First-principles data

formula & symmetry & method & result & measured \\
\hline
orthorhombic silver niobate & No. 57 & revPBE+D3 & formation energy -1.7 eV/atom & - \\
Cs$_2$CdSn$_3$Se$_8$ & No. 19 & HSE06+D3 & computed band gap 2.0 eV & band gap 2.16 eV (orthorhombic) \\
BGSe & No. 7 & optB88-vdW & lattice constant a 7.731 Å; lattice constant b 6.600 Å; lattice constant c 14.852 Å; cell angle β 121.16 degrees & a = 7.625, b = 6.511, c = 14.702 Å (X-ray diffraction, on the paper's own axes) \\
KTP-type rubidium titanyl phosphate & - & BLYP & formation energy -2.7 eV/atom & - \\